DFT results

| formula | symmetry | system | theory | remark | result | experiment |
|---|---|---|---|---|---|---|
| WMo8 | I4/mmm | - | r2SCAN meta-GGA | - | density of states N(E) averaged over approximately EF ± 0.2 eV 0.544 states/eV per atom | - |
| Pd4LiAg2 | Immm | - | r2SCAN meta-GGA | - | density of states N(E) averaged over approximately EF ± 0.2 eV 0.506 states/eV per atom | - |
| Al2SbAsS6Se2 | P1 | - | DFT (PBEsol) | - | cell volume per atom 25.3 Å³ per atom | - |
| C8H10 | Pbca | biaxially strained by -1.5% in the (100) plane | HSEsol | - | calculated bandgap energy 6.89 eV | - |
| LaRhGa4Si2 | P4/mmm | - | r2SCAN meta-GGA | - | C33 150.1 GPa; C44 52.64 GPa; Poisson's ratio (Hill) 0.335; longitudinal wave velocity of the polycrystalline aggregate 4.781 km s⁻¹; speed of sound (shear waves, polycrystal) 2.380 km s⁻¹; elastic Debye temperature θD 301.7 K | - |
| Li2CN2 | I4/mmm | -1% biaxial strain in the (001) plane | DFT (PBEsol) | - | electron effective mass 0.72 m_0 | - |
| ScTaPt4Ga2 | P-6m2 | - | MACE-MPA-0 (machine-learned potential) | - | lowest Γ-point phonon frequency excluding acoustic modes (imaginary reported as negative) 44.78 cm-1 | - |
| C4HN5 | P21/c | - | AK13 | - | calculated bandgap energy 4.32 eV | - |
| BiNbO4 | Cmc21 | +1.5% biaxial strain in the (001) plane | r2SCAN meta-GGA | - | hole effective mass (harmonic mean over directions) 1.399 m_0; strain energy Es 4.488 meV/atom; average in-plane normal stress (+ tensile, − compressive) 3.742 GPa | - |
| CaSnZn2O4 | Pmm2 | - | MACE-MPA-0 (machine-learned potential) | - | bulk modulus B 58 GPa | - |
| ZrP2O6F2 | P-3m1 | - | DFT-LDA | - | electron effective mass 0.98 m_0 | - |
| ordered Rb1.5K0.5HgPb | Pm | - | r2SCAN meta-GGA | - | calculated bandgap energy 0.29 eV | - |
| FePdNi | Imm2 | - | rMS-RPBEl | doubtful: it includes the strain energy of another functional's geometry | energy per atom referenced to the Amm2 structure 3.53 meV/atom | - |
| Co5Ga4Al | P4/mmm | +1.5% uniaxial strain along [110] | r2SCAN+rVV10 | - | cell volume per atom 11.4 Å³ per atom | - |
| BiAs2SbSe2Te4 | Pm | - | r2SCAN+rVV10 | - | ΔHf -0.10 eV atom⁻¹ | - |
| MnCo7 | Fm-3m | - | SevenNet-l3i5 (machine-learned potential) | - | bulk modulus B 153 GPa | - |
| Y2C electride | R-3m | - | mBEEF | - | density of states N(E) averaged over approximately EF ± 0.2 eV 0.697 states/eV per atom; mean Fermi velocity ⟨vF⟩ 2.129 10⁵ m/s | - |
| PrMnTiSn2 | I-4m2 | - | MACE-MPA-0 (machine-learned potential) | - | C44 31.84 GPa; Poisson's ratio (Hill) 0.308; longitudinal wave velocity of the polycrystalline aggregate 3.962 km s⁻¹; speed of sound (shear waves, polycrystal) 2.086 km s⁻¹; elastic Debye temperature θD 243.9 K | - |
| PbReF6 | R-3m | - | PBEsol+SOC | - | largest local spin magnetic moment μ_spin 2.342 μB; maximum absolute local orbital moment 0.125 μB | - |
| Nb2IrCo | R-3m | - | r2SCAN meta-GGA | - | ΔHf -0.24 eV atom⁻¹ | - |
| ScAgCuAl | F-43m | - | SCAN | - | density of states N(E) averaged over approximately EF ± 0.2 eV 0.380 states/eV per atom; mean Fermi velocity ⟨vF⟩ 6.135 10⁵ m/s | - |
| ordered Hf0.5Zr0.25Ti0.25O2 | Pm | - | DFT (PBEsol) | - | minimum first-shell distance around Ti 1.799 Å; longest center-to-vertex distance in the Ti coordination polyhedron 2.011 Å | - |
| BaAl2ZrO6 | P21/c | at 2.5 gigapascals | DFT (PBEsol) | - | calculated bandgap energy 3.99 eV | - |
| L12 Fe3Ga | - | - | r2SCAN meta-GGA | - | density of states N(E) averaged over approximately EF ± 0.2 eV 0.397 states/eV per atom; mean Fermi velocity ⟨vF⟩ 3.593 10⁵ m/s; spin polarization near the Fermi level -40.83 %; largest local spin magnetic moment μ_spin 2.576 μB | Fe3Ga (Fm-3m): ordered moment 1.7 μB (for Fe) |